Rb2PtF6 (P-3m1): calculated and measured properties

Lattice constant c
- calculated, DFT (PBE): 4.989 Å
- calculated, DFT (PBEsol): 4.788 Å
- experiment: 4.805 Å (298 K, powder X-ray diffraction)
- experiment: 4.83 Å (trigonal)

Lattice constant a
- calculated, DFT (PBE): 6.092 Å
- calculated, DFT (PBEsol): 5.94 Å
- experiment: 5.96 Å (trigonal)
- experiment: 5.954 Å (298 K, powder X-ray diffraction)